Calculated properties

We ran DFT-PBEsol on Zn2Cd2SSe2Te (P1) and found that its electron effective mass m* is 0.08 m_e. We ran DFT (LDA) on AgCuAl2 (Cmme, no. 67) and found that its density of electronic states g(E) within roughly 0.2 eV on either side of the Fermi level is 0.301 states/eV per atom. When Cu3Au-type Pt3Cd is calculated with DFT-PBEsol, the resistivity ρ at 300 K is 11.6 μΩ cm. When ordered Si0.5Ge0.5 (P-6m2, no. 187) is calculated with DFT-HSE06, the calculated Eg (direct) is 1.164 eV. When Mn3Cu (Pm-3m, no. 221) is calculated with DFT-r2SCAN, the magnetization M is 2.49 Bohr magnetons per atom. We ran BEEF-vdW on Mg2Be3S2Se3 (R3m, no. 160) and found that its calculated Eg (direct) is 2.746 eV. We ran G0W0+BSE on fluorite-type strontium chloride (Fm-3m, no. 225) (-2.4% strain along [110], no Poisson relaxation) and found that its exciton binding energy (lowest direct state) is 0.739 eV and its n(589 nm) with excitonic effects is 1.787. In the lab, unstrained SrCl2 (Fm-3m) shows a refractive index of 1.65 (at 589 nm). When BeLiVO4 (I-4, no. 82) (+0.75% (100) biaxial strain) is calculated with DFT-r2SCAN, the length of lattice vector c is 7.687 angstrom, the crystal density is 2.796 g/cm3, the average distance from each atom to its closest neighbor is 1.699 angstrom, the shortest Li–X distance (X in the first shell) is 2.042 angstrom, the longest Li–neighbour distance in the first coordination sphere is 2.046 angstrom and the out-of-plane strain normal to (100) is -0.525 %. When La2AuGe (Amm2, no. 38) (lattice fixed to that of La2RhGe) is calculated with DFT-PBEsol, the density of electronic states g(E) within roughly 0.2 eV on either side of the Fermi level is 0.799 states/eV per atom, the Fermi velocity averaged over the Fermi surface is 3.119 10⁵ m/s, the Drude ħω_p (rms average over x, y and z) is 3.387 eV and the ⟨ρλ⟩ (orientational average) is 15.84 10⁻¹⁶ Ω m². When RuS2 (P42/mnm) is calculated with GAM, the formation energy per atom is 0.07 eV atom⁻¹. As measured, RuS2 (cubic, Pa-3) has a formation enthalpy of -205.9 kJ/mol, or -0.7113 eV/atom (298 K). When ordered Hg0.6Cd0.4Se (R3m, no. 160) (lattice fixed to that of Hg3Zn2Se5) is calculated with r2SCANh, the calculated Eg (direct) is 0.429 eV. When In2SnBi2 (C2/m, no. 12) ((100) in-plane biaxial strain of +1%, no out-of-plane cell relaxation) is calculated with PET-MAD-S 1.6 (machine-learned potential) (remark: doubtful: it relaxed to a cell whose proportions differ from the given one's by over 8%), the strain energy per atom is 1.403 meV/atom and the avg. in-plane stress (+ = tension) is 0.740 GPa. We ran WC on Zr2PdSi2 (P4/mbm) and found that its density of electronic states g(E) within roughly 0.2 eV on either side of the Fermi level is 0.409 states/eV per atom. We ran DFT-PBEsol on Cu2ZnZrS2Te2 (Fmm2) (at 4 GPa) and found that its calculated band gap Eg is 0.43 eV. When Ca2Ge4AsP3 (Pm) is calculated with DFT (LDA), the density of electronic states g(E) within roughly 0.2 eV on either side of the Fermi level is 0.074 states/eV per atom. When Cd3Zn3S2Se4 (P3m1, no. 156) is calculated with DFT-PBEsol, the formation energy per atom is -0.62 eV atom⁻¹. We ran DFT-HSE06 on TaW3Ag2 (Cmmm, no. 65) and found that its calculated band gap Eg is 0.00 eV. We ran DFT-HSE06 on CaNiAg4 (P-6m2, no. 187) and found that its calculated band gap Eg is 0.00 eV. We ran DFT-r2SCAN on Nb5Hf (C2/m, no. 12) (-1.5% strain applied along the [100] axis) and found that its longest Hf–neighbour distance in the first coordination sphere is 3.371 angstrom. When NaCuSe (Cmcm, no. 63) (under 6 GPa pressure) is calculated with DFT-r2SCAN, the softest optical mode frequency at q = 0 (negative if unstable) is 52.68 cm-1, the mean electronic dielectric constant ε∞ is 6.602 and the zero-frequency electronic refractive index (directional average) is 2.569. When CdPt2Si2 (C2/m, no. 12) is calculated with r2SCAN+rVV10, the average volume per atom is 16.8 Å³ per atom. We ran DFT-HSE06 on scandium niobate (F-43m, no. 216) (remark: without LO-TO splitting) and found that its highest-frequency Γ mode without LO–TO splitting is 1005 cm-1. We ran AM05 on Ag4InSn3Sb4 (Pm, no. 6) and found that its density of electronic states g(E) within roughly 0.4 eV on either side of the Fermi level is 0.414 states/eV per atom. We ran DFT-PBEsol on Ca2SF2 (P-3m1, no. 164) (remark: without LO-TO splitting) and found that its highest-frequency Γ mode without LO–TO splitting is 325 cm-1. When face-centered cubic rhodium is calculated with DFT-r2SCAN, the Γ-point frequency of the computational cell's topmost phonon branch is 231.1 cm-1, the Poisson's ratio νH in the Hill approximation is 0.260, the polycrystalline longitudinal sound velocity is 6.348 km/s, the polycrystalline shear wave velocity is 3.618 km/s and the θD from elastic constants is 499.5 K. In experiments on it, the Poisson's ratio is 0.26 (fcc, 298 K, annealed), the longitudinal speed of sound is 6.194 km/s (298 K), the transverse speed of sound is 3470 m/s and the Debye temperature is 478 K (from elastic constants). We ran DFT-PBEsol on AgCuS (P63/mmc) (on the lattice of NaCuS) and found that its calculated band gap Eg is 0.00 eV. Measurements on unstrained AgCuS (room-temperature orthorhombic (beta), Cmc21) find a band gap of 0.9 eV (optical diffuse reflectance). When ordered GeS0.2Se0.6Te0.2 (I4mm, no. 107) is calculated with HISS, the electron effective mass m* is 0.21 m_e. When AlSnSe3 (P-31m, no. 162) is calculated with rVV10, the average volume per atom is 26.4 Å³ per atom. We ran DFT-PBEsol on Ga4N3P (P3m1, no. 156) and found that its softest optical mode frequency at q = 0 (negative if unstable) is 69.32 cm-1. When Ba2AuInO4 (P4/mmm, no. 123) is calculated with DFT-PBEsol, the softest optical mode frequency at q = 0 (negative if unstable) is 52.63 cm-1, the threshold energy for strong absorption (10 per micrometer) is 3.325 eV, the R(589 nm) is 18.53 %, the real part of the complex refractive index at 589 nm is 2.511, the extinction coefficient at 589 nm is 0.039 and the real part of the complex refractive index at 193 nm is 1.962. We ran DFT-PBEsol on LaSc2Ga3 (P4/mmm, no. 123) (+0.8% (001) biaxial strain) and found that its average volume per atom is 20.6 Å³ per atom. When Ba2CuPdGe6 (Amm2, no. 38) is calculated with DFT-PBEsol, the density of electronic states g(E) within roughly 0.2 eV on either side of the Fermi level is 0.320 states/eV per atom, the Hill-averaged shear modulus GH is 43.07 GPa, the isotropic Young's modulus in the Voigt–Reuss–Hill (VRH) scheme is 108.3 GPa, the Poisson's ratio νH in the Hill approximation is 0.257, the polycrystalline longitudinal sound velocity is 4.330 km/s and the polycrystalline shear wave velocity is 2.475 km/s.